| formula | symmetry | system | method | remark | result | measured |
|---|---|---|---|---|---|---|
| SnHf2SiO8 | Immm | - | DFT-r2SCAN | - | calculated band-gap energy 2.77 eV | - |
| Zr4CN3 | P2/m | - | MACE-MPA-0 (machine-learned potential) | - | compression modulus 224 GPa | - |
| RaGa2H6 | R3m | - | r²SCAN+SOC | - | average volume per atom 17.7 Å3/atom | - |
| rock-salt indium arsenide | Fm-3m | - | optB88-vdW | without LO-TO splitting | highest-frequency Γ mode without LO–TO splitting 107 cm^-1 | InAs (F-43m): highest zone-centre phonon 215 cm⁻¹ (polycrystal, far-infrared reflectivity) |
| TaRuO4 | Cmmm | - | CHGNet 0.3.0 (machine-learned potential) | - | average volume per atom 11.6 Å3/atom | - |
| K5AuO2S | P4/mmm | - | SCAN+rVV10 | - | heat of formation -1.26 eV per atom | - |
| LaNiCuSi | P-6m2 | - | PET-OMat-S (machine-learned potential) | - | compression modulus 94 GPa | - |
| SrTi2Pt2 | I4/mmm | - | DFT-PBEsol | - | N(E) within ~0.2 eV of EF 0.646 states/eV per atom; Hill shear modulus 44.90 GPa; E_Hill 119.1 GPa; elastic stiffness constant C11 189.7 GPa; elastic stiffness constant C12 78.16 GPa; elastic stiffness constant C13 85.56 GPa | - |
| PtPdTe4 | P-3m1 | - | WC | doubtful: it includes the strain energy of another functional's geometry | heat of formation -0.38 eV per atom | - |
| Ga2AlAs3 | Cmc21 | - | DFT-PBEsol | doubtful | static relative permittivity 13.7 | - |
| Fe3PbSi2 | P-6m2 | - | MACE-MPA-0 (machine-learned potential) | without LO-TO splitting | highest-frequency Γ mode without LO–TO splitting 278 cm^-1 | - |
| CdBeZn2S4 | P3m1 | keeping the MgBeZn2S4 lattice | DFT-PBEsol | - | calculated Eg (direct) 1.902 eV | - |